Formula  Space group  Case  Functional  Result  measured
mercury(II) chloride  P42/mnm  -  HSE06  theoretical bandgap 3.29 eV  HgCl2 (Pnma): band gap = 4.4 eV
Ni2GaAl  Fm-3m  -  r2SCAN  mean atomic volume 11.8 A^3/atom  -
Zn6Ga10Ge9N26  P3  -  r2SCAN  net spin moment 0.00 Bohr magnetons per atom  -
Ag2Zr(SeO3)2F2  Cmce  -  HSE06  theoretical minimum direct band gap 4.05 eV; theoretical E_gap with SO coupling 4.01 eV; density ρ 5.24 g cm⁻³; energy relative to the most stable decomposition products -11 meV atom⁻¹  band gap = 3.12 eV (powder, 295 K, diffuse reflectance)
Ca2SbI  R-3m  -  HSE06  theoretical bandgap 1.73 eV  -
In31Sn8SbS32  R3  -  HSEsol  theoretical bandgap 1.32 eV  -
BeTiN2  P63mc  (10-10) facet  r2SCAN  E_surf 1.27 J/m2  -
Al17P18H3  Cm  -  r2SCAN  mean atomic volume 19.7 A^3/atom  -
LiCaMg4Cr4Si5O20(AsO4)  I-4c2  V(O)⁰ center, O-rich regime  r²SCAN+U  E_f 2.85 eV  -
Sc2MgC  P63/mmc  -  r2SCAN  density ρ 2.70 g cm⁻³; cohesive energy per atom 4.70 eV/atom; Fermi-level density of states 0.551 per eV per atom  -
Ca4Fe14O25  P321  -  r²SCAN+U  maximum atomic magnetic moment μ_max 3.97 μB; μ0M 0.47 T; energy of the lowest non-ferromagnetic order relative to the ferromagnetic state -162 meV per magnetic atom  -
Ca3ZnC  Pm-3m  -  r2SCAN  net spin moment 0.28 Bohr magnetons per atom  -